{"compound": "RbMg4Sb3", "space_group": "P4/mmm", "method": "AM05", "remark": "without LO-TO splitting", "highest Γ-point phonon frequency [cm^-1]": 272}
{"compound": "B2 CoGa", "system": "pressurized to 15 GPa", "method": "PBEsol", "mean atomic volume [Å^3/atom]": 11, "measured": "CoGa (Pm-3m) at ambient pressure: volume 11.92 Å³/atom (diffraction)"}
{"compound": "WRuCo4", "space_group": "F-43m", "method": "PBEsol+DMFT", "theoretical bandgap [eV]": 0.0}
{"compound": "La6C2InSb", "space_group": "Fm-3m", "method": "HSE06", "theoretical bandgap [eV]": 0.0}
{"compound": "Sn3S", "space_group": "Pmm2", "method": "r²SCAN+rVV10", "remark": "doubtful", "density of electronic states g(E) within roughly 0.2 eV on either side of the Fermi level [states/eV per atom]": 0.343, "average Fermi velocity [10⁵ m/s]": 7.994}
{"compound": "SrPtAl2", "space_group": "P21/m", "method": "PET-OMat-S (machine-learned potential)", "Debye temperature ΘD from the average sound velocity [K]": 270.2}
{"compound": "Na5PO4Te", "space_group": "P4/nmm", "system": "cell parameters taken from Ag5PO4Te", "method": "HSE06", "mean NN distance [Å]": 1.965, "Na-site bond distance averaged over the first neighbor shell [Å]": 2.235}
{"compound": "Ca3YNP2", "space_group": "Immm", "method": "r2SCAN", "ΔEf [eV atom⁻¹]": -1.5}
{"compound": "D03 Mn3Ga", "space_group": "Fm-3m", "system": "at 4 GPa", "method": "PBEsol", "theoretical bandgap [eV]": 0.0, "measured": "Mn3Ga (tetragonal DO22, I4/mmm) at ambient pressure: band gap 0 eV (a metal, no gap)"}
{"compound": "Cd4Cu2S5O", "space_group": "C2/m", "method": "PBEsol", "unit-cell edge length a [Å]": 5.562, "unit-cell parameter b [Å]": 14.09, "unit cell dimension c [Å]": 5.506, "crystallographic density Dx [g/cm^3]": 5.873, "mean NN distance [Å]": 2.305, "cell angle beta (conventional cell) [degrees]": 99.20}
{"compound": "Sr3WO6", "space_group": "Fm-3m", "system": "at 3 GPa", "method": "mBJ", "theoretical minimum direct band gap [eV]": 4.066}
{"compound": "GeSi5", "space_group": "P2/c", "system": "biaxially strained by +2% in the (001) plane", "method": "Tersoff (force field)", "ΔE vs. the undeformed cell [meV/atom]": 7.154, "mean in-plane stress σ∥ (positive = tensile) [GPa]": 2.756}
{"compound": "ordered Sn0.5Si0.5C3", "space_group": "Amm2", "system": "+2% strain along [010], no Poisson relaxation", "method": "r²SCAN+rVV10", "mean NN distance [Å]": 1.543, "shortest center-to-vertex distance in the Sn coordination polyhedron [Å]": 2.217, "longest Sn bond length in the first coordination shell [Å]": 2.217}
{"compound": "ordered Hf0.25Zr0.75O2", "space_group": "P1", "method": "MACE-MPA-0 (machine-learned potential)", "mean atomic volume [Å^3/atom]": 12}
{"compound": "bromoform (CHBr3)", "space_group": "P63", "system": "at 4.5 GPa", "method": "HSE06+D3", "mean atomic volume [Å^3/atom]": 19}
{"compound": "C6H8As2O4", "space_group": "P21/c", "method": "r²SCAN+D4", "theoretical bandgap [eV]": 0.0}
{"compound": "LiFeSe2", "space_group": "I41/amd", "method": "PBEsol", "density of electronic states g(E) within roughly 0.2 eV on either side of the Fermi level [states/eV per atom]": 0.969, "spin polarization ratio near the Fermi energy [%]": -68.65, "highest spin moment of any atom [μ_B]": 2.406}
{"compound": "Ti2NbMn3", "space_group": "P4/mmm", "method": "PBEsol", "reflectance (589 nm) [%]": 62.26, "refractive index n (λ = 193 nm)": 0.733, "extinction coefficient at 193 nm": 2.636}
{"compound": "CoPb2", "space_group": "C2/m", "method": "HSE03", "remark": "doubtful: it relaxed to a cell whose proportions differ from the given one's by over 8%", "mean atomic volume [Å^3/atom]": 25}
{"compound": "Zr3WSe8", "space_group": "R-3m", "method": "rVV10", "elastic constant C33 [GPa]": 47.19, "elastic constant C44 [GPa]": 4.38, "VRH Poisson's ratio": 0.306}
{"compound": "Pt6Ag2Zn", "space_group": "Fmmm", "system": "biaxially strained by +3.6% in the (001) plane", "method": "HSE06", "mean atomic volume [Å^3/atom]": 16}
{"compound": "FeZn6", "space_group": "Fm-3m", "system": "biaxially strained by +2% in the (111) plane", "method": "r2SCAN", "density of electronic states g(E) within roughly 0.2 eV on either side of the Fermi level [states/eV per atom]": 0.339, "spin polarization ratio near the Fermi energy [%]": -0.10, "ΔE vs. the undeformed cell [meV/atom]": 6.716, "mean in-plane stress σ∥ (positive = tensile) [GPa]": 3.297}
{"compound": "Hf2ZrVMn2Si4", "space_group": "Cm", "method": "r2SCAN", "mean atomic volume [Å^3/atom]": 15}
{"compound": "CuCd2ScTe4", "space_group": "Ama2", "method": "HSE06", "energy per atom referenced to the I-42m atomic arrangement [meV/atom]": 7.578}